Computed values

vdW-DF-C09 run on Mg5STe4 (space group I4/mmm, No. 139) finished: V/N = 24.7 Å³/atom
PBE+D3(BJ) run on AlB5N6 (space group P-62m, No. 189), biaxially strained by +1.5% in the (0001) plane finished: lattice parameter along the a axis = 4.596 Å, lattice parameter c = 6.365 Å, crystal density = 2.354 g/cm³, mean nearest-neighbor separation = 1.508 Å, shortest center-to-vertex distance in the B coordination polyhedron = 1.432 Å, distance from B to its farthest first-shell neighbor = 1.543 Å
PET-OMAD-S (machine-learned potential) run on rock salt lead sulfide finished: longitudinal sound speed in the polycrystalline material = 3.351 km s⁻¹, isotropic aggregate V_S = 1.805 km s⁻¹, Debye characteristic temperature from elastic data = 203.2 K; vs experimental value: longitudinal speed of sound 3460 m/s (NaCl type), transverse speed of sound 1900 m/s (300 K, ultrasonic pulse-echo), Debye temperature 228 K
PBE0@PBE run on TaNbO5 (space group I4mm, No. 107) finished: calculated minimum direct band gap = 3.834 eV
PBE run on Sc4InN5 (space group I4/mmm, No. 139) finished: V/N = 11.8 Å³/atom
PBEsol+D3(BJ) run on 2H-copper aluminum oxide, +2.4% biaxial strain in (0001), no Poisson relaxation finished: calculated minimum direct band gap = 2.600 eV
WC run on diamond (carbon), P = 6 GPa finished: V/N = 5.7 Å³/atom; vs experimental value: C (Fd-3m) at ambient pressure: volume 5.67 Å³/atom (diffraction)
HSE06 run on gallium phosphate (space group I-4, No. 82) finished: calculated minimum direct band gap = 6.774 eV; vs experimental value: GaPO4 (P3121): band gap 7.1 eV
PBE run on K6ZnTe4 (space group P63mc) finished: reciprocal of the direction-averaged inverse hole effective mass = 0.779 m0
EAM (force field) run on WMoCo6 (space group P-6m2, No. 187), uniaxially strained by -1.5% along [11-20] finished: strain energy = -25.93 meV atom⁻¹, applied uniaxial stress (σ > 0 for tension) = 8.468 GPa
rSCAN run on BiSbSeTe2, 2D form (remark: doubtful) finished: CBM depth below vacuum = 4.57 eV
PET-OMAD-S (machine-learned potential) run on SnIn2Te4 (space group I-4m2, No. 119) finished: V/N = 31.2 Å³/atom
PBEsol run on Al4PSb3 (space group P-4m2, No. 115), [001]–[110] shear strain: +4.5% (remark: without LO-TO splitting) finished: highest Γ-point phonon frequency = 377 cm-1
WC run on zinc-blende AlAs (space group F-43m), +1% biaxial strain in the (001) plane (remark: doubtful: the result may have an error that comes from the set-up or the analysis) finished: effective mass of electrons = 0.33 m0; vs experimental value: unstrained AlAs (zincblende, F-43m): electron mass 0.35 m_e (X minimum)
PET-OMAD-S+D3(BJ) (machine-learned potential) run on In3GaTe2Se2 (space group P3m1, No. 156), biaxially strained by +1% in the (0001) plane finished: strain energy = 1.406 meV atom⁻¹, mean in-plane stress (negative in compression) = 0.748 GPa
SevenNet-l3i5 (machine-learned potential) run on ScCu3In2O6 (space group C2/m, No. 12) (remark: without LO-TO splitting) finished: highest Γ-point phonon frequency = 643 cm-1
r2SCAN run on Ag2CuSn (space group P3m1, No. 156), P = 2 GPa finished: lattice parameter along the a axis = 3.046 Å, lattice parameter c = 26.56 Å, crystal density = 9.291 g/cm³, mean nearest-neighbor separation = 2.730 Å, shortest center-to-vertex distance in the Sn coordination polyhedron = 2.727 Å, distance from Sn to its farthest first-shell neighbor = 3.071 Å
r2SCAN run on hexagonal zinc sulfide finished: frequency of the lowest Γ-point optical mode (negative values denote imaginary frequencies) = 71.36 cm-1
PBEsol run on KInF4 (space group I-4m2) finished: V/N = 16.6 Å³/atom
PBEsol run on scheelite-type samarium arsenate, uniaxially strained by -2.4% along [100] finished: largest local magnetic moment (spin contribution) = 4.959 Bohr magnetons, strain energy = 2.324 meV atom⁻¹, applied uniaxial stress (σ > 0 for tension) = -2.951 GPa
PET-OMAD-S (machine-learned potential) run on AgLiClBr (space group P3m1), +2% biaxial strain in the (10-10) plane finished: V/N = 24.9 Å³/atom
PBE run on Si (space group Ia-3) finished: crystal density = 2.524 g/cm³, mean nearest-neighbor separation = 2.334 Å, lattice parameter along the a axis = 6.662 Å, d_min(Si–any atom) = 2.334 Å; vs experimental value: density 2.559 g/cm³ (Si-III (gamma), cubic, metastable, after pressure release), a = 6.636 Å (powder)
HSE06@PBE run on Sr2PbHf3O9 (space group P4/mmm) finished: calculated band gap E_g = 4.47 eV
r²SCAN+rVV10 run on K2CaSiO4 (space group I-42m, No. 121) (remark: doubtful: it includes the strain energy of another functional's geometry) finished: formation energy from the elements = -2.59 eV/atom
PET-MAD-S 1.6 (machine-learned potential) run on ScInN2 (space group P-3m1, No. 164), uniaxially strained by +1.2% along [0001] finished: V/N = 12.0 Å³/atom
rVV10 run on Mo2S3Te (space group P3m1), +0.5% uniaxial strain along [11-20] finished: mean transverse normal strain = -0.108 %
PBE+D3(BJ) run on Bi2Sb2STe5 (space group Pm, No. 6), uniaxially strained by +4.5% along [100] finished: distance from Bi to its farthest first-shell neighbor = 3.277 Å, mean transverse normal strain = -1.548 %
SevenNet-l3i5 (machine-learned potential) run on potassium hexaiodorhenate (space group Fm-3m, No. 225) finished: formation energy from the elements = -0.76 eV/atom
MACE-MPA-0 (machine-learned potential) run on KYMo2O6 (space group P4/mmm, No. 123) finished: elastic stiffness c44 = 53.13 GPa, ν (Hill average) = 0.334, longitudinal sound speed in the polycrystalline material = 6.654 km s⁻¹, isotropic aggregate V_S = 3.326 km s⁻¹, Debye characteristic temperature from elastic data = 470.0 K
SCAN run on TiCu (space group P-6m2, No. 187), P = 4.5 GPa finished: near-Fermi-level density of states (DOS, window half-width ≈ 0.2 eV) = 1.036 states/eV per atom, mean carrier speed at the Fermi energy = 3.043 10⁵ m/s
MACE-MPA-0 (machine-learned potential) run on Ge2CTe6 (space group C222) finished: V/N = 41.2 Å³/atom
r2SCAN run on Au9InSn2 (space group P2, No. 3), biaxially strained by +2.4% in the (001) plane finished: calculated band gap E_g = 0.00 eV